DFT (r2SCAN) run on Sc3LuN [#221] finished: density of states within about 0.2 eV of the Fermi level = 1.620 states/eV per atom
DFT-PBE run on zinc-blende CdSe finished: calculated band gap = 0.50 eV [experimental value: band gap 1.7 eV (sphalerite, 300 K, direct)]
Stillinger-Weber (force field) run on Cd5HgSe6 [#8], uniaxial strain ε = +2.4% along [100] finished: volume = 28.1 Å³ per atom
GW (G0W0 from PBE) run on ordered W0.5Mo0.5S2 [#187], under biaxial strain of +1.5% in the (0001) plane finished: calculated band gap = 1.19 eV [experimental value: unstrained W0.5Mo0.5S2 (alloy, P63/mmc): band gap 1.4 eV (photoluminescence at ambient conditions)]
DFT (r2SCAN) run on trigonal Se [P3221] (remark: doubtful: it relaxed to a cell whose proportions differ from the given one's by over 8%) finished: shear modulus (Hill average) = 7.78 GPa, Young's modulus (Hill average) = 19.76 GPa, elastic constant C11 = 13.60 GPa, elastic constant C12 = 5.45 GPa, elastic constant C13 = 13.92 GPa [experimental value: shear modulus 9 GPa, Young's modulus 23.4 GPa (hexagonal, isotropic average from single-crystal elastic constants, ultrasonics), C11 19.8 GPa (single crystal), C12 7.3 GPa (trigonal, single crystal, 298 K), C13 20.2 GPa (single crystal)]
SevenNet-l3i5 (machine-learned potential) run on MnI2, 2D slab finished: mean in-plane Young's modulus of the sheet = 15.47 N/m
DFT-PBE run on ordered W0.5Mo0.5N [#164], uniaxial strain ε = +1% along [0001] finished: lattice constant a = 2.850 Å, lattice constant c = 5.809 Å, density = 12.51 g/cm³, mean distance to the nearest neighbour = 2.192 Å, shortest distance from Mo to its first shell of neighbours = 2.200 Å, longest distance from Mo to its first shell of neighbours = 2.200 Å
DFT (LDA) run on antifluorite Na2Se [#225], ε_biax = +2% in the (110) plane, all other strains zero finished: energy relative to the unstrained cell = 4.041 meV/atom, mean in-plane stress, positive in tension = 1.204 GPa
DFT-PBE run on Sc5In2N7 [#139], under biaxial strain of +1% in the (110) plane finished: energy relative to the unstrained cell = 2.427 meV/atom, mean in-plane stress, positive in tension = 3.349 GPa
DFT (LDA) run on Sr2HfSnO6 [#87], [110] axis strained by +2%, remaining dimensions unchanged (remark: without LO-TO splitting) finished: highest zone-center phonon frequency = 796 cm⁻¹
PET-OMAD-S (machine-learned potential) run on TaNbN [#156] (remark: without LO-TO splitting) finished: highest zone-center phonon frequency = 570 cm⁻¹
LAK run on BaPbPBr [#25] finished: volume = 45.9 Å³ per atom
r2SCAN+SOC run on Cu3Au-type HfRh3, under biaxial strain of -1.2% in the (001) plane finished: density of states within about 0.2 eV of the Fermi level = 0.818 states/eV per atom, mean Fermi velocity = 4.546 10⁵ m/s, energy relative to the unstrained cell = 5.029 meV/atom, mean in-plane stress, positive in tension = -4.558 GPa
DFT-PBEsol run on ZrWO5 [#31], under biaxial strain of +2.4% in the (010) plane finished: lattice constant a = 3.931 Å, lattice constant b = 3.858 Å, lattice constant c = 13.71 Å, density = 5.670 g/cm³, mean distance to the nearest neighbour = 1.907 Å, shortest distance from O to its first shell of neighbours = 1.777 Å
DFT-PBE run on BiSbSeTe2, sheet (remark: doubtful) finished: electron affinity = 4.87 eV
PBE+U run on Sr6Mn2Mo3O18 [#1] finished: largest spin moment on one atom = 3.820 μB
DFT (r2SCAN) run on Hf2ZrO6 [P-3m1], at 5 GPa finished: mean electron effective mass = 1.08 electron masses
PBE0 run on GeTiO4 [#149] finished: calculated band gap = 6.44 eV
PET-MAD-S 1.6 (machine-learned potential) run on InGa2N3 [#186], under biaxial strain of -0.5% in the (0001) plane finished: energy relative to the unstrained cell = 0.725 meV/atom, mean in-plane stress, positive in tension = -1.808 GPa
revPBE run on zinc-blende MgO finished: formation energy = -2.45 eV per atom [experimental value: MgO (periclase): formation enthalpy -143.81 kcal/mol (single crystal, 298.15 K, macrocrystal)]
DFT-PBEsol run on NbMo2CN2 [#187] finished: density of states within about 0.2 eV of the Fermi level = 0.290 states/eV per atom
DFT (LDA) run on FeCoPt [#107] finished: net magnetic moment = 1.55 μB per atom
DFT-PBE run on AsSbSTe2, 2D slab, biaxial strain ε∥ = -1% finished: electron affinity = 3.99 eV
DFT (LDA) run on PtPdNi2 [#8], ferromagnetic order (remark: doubtful: it includes the strain energy of another functional's geometry) finished: formation energy = 0.00 eV per atom
DFT-PBE run on Na3HfF8 [#63], under biaxial strain of -1.5% in the (010) plane finished: volume = 15.7 Å³ per atom
PET-OMat-S (machine-learned potential) run on PdNiZn2 [#123] finished: lowest optical phonon at the zone centre (negative if imaginary) = 137.3 cm⁻¹
MACE-MPA-0+D3(BJ) (machine-learned potential) run on YTaO4 [#119], under biaxial strain of +1.6% in the (001) plane finished: volume = 15.2 Å³ per atom [experimental value: unstrained YTaO4 (P2/c): volume 12.22 Å³/atom (diffraction)]
DFT (r2SCAN) run on ZrTi3Ge4Si4 [C2], +1% uniaxial strain along [001] finished: density of states within about 0.4 eV of the Fermi level = 0.348 states/eV per atom, energy relative to the unstrained cell = 1.466 meV/atom, uniaxial stress, positive in tension = 3.094 GPa
HSE06@PBE run on Li2HOCl [#62], under biaxial strain of -1.2% in the (001) plane finished: calculated band gap = 6.98 eV
mBJ run on GaZnInO4 [#160], at p = 7.5 GPa finished: calculated band gap = 3.01 eV [experimental value: GaZnInO4 (R-3m) at ambient pressure: band gap 3.5 eV (single crystal)]
DFT-PBEsol run on NaBiZr2O6 [#146], under biaxial strain of +1% in the (10-10) plane finished: calculated smallest direct gap = 3.343 eV
optB88-vdW run on 2H-WSe2, under biaxial strain of +2.4% in the (0001) plane finished: energy relative to the unstrained cell = 15.85 meV/atom, mean in-plane stress, positive in tension = 4.762 GPa